Computed values

rev-vdW-DF2 predicts that C$_2$N$_2$S$_2$ in C2, #5 has a mean atomic volume of 19 A^3/atom.
DFT (r2SCAN) gives Ta$_2$CoC$_2$ in Immm, #71 a mean atomic volume of 10 A^3/atom.
HSEsol predicts that AgScP$_2$Se$_6$ in P$\bar{3}$1c, #163 has a mean atomic volume of 25 A^3/atom.
Experimentally, TiCrP (P-62m) has a volume of 12.96 Å³/atom (diffraction). DFT (r2SCAN) predicts that TiCrP in Pnma, #62 has a mean atomic volume of 13 A^3/atom.
DFT (r2SCAN) gives AgYTe2 in R-3m a mean atomic volume of 29 A^3/atom.
DFT (r2SCAN) gives TaRhP in Pnma, #62 a mean atomic volume of 14 A^3/atom.
DFT-PBE gives MgSeO$_3$ in P2$_1$3, #198 a mean atomic volume of 12 A^3/atom.
r2SCAN+U gives Rb$_2$Cr$_3$F$_9$ in P1, #1 a mean atomic volume of 15 A^3/atom.
DFT-PBE gives RhP$_2$ in Pa$\bar{3}$, #205 a mean atomic volume of 15 A^3/atom.
r2SCAN+U predicts that Rb2MnBr5 in P4/mmm has a mean atomic volume of 36 A^3/atom.
r2SCAN+rVV10 gives Pd$_2$Se$_3$S in P2$_1$, #4 a mean atomic volume of 21 A^3/atom.
r2SCAN+rVV10 gives Zr$_2$SeS$_3$ in P$\bar{3}$m1, #164 a mean atomic volume of 24 A^3/atom.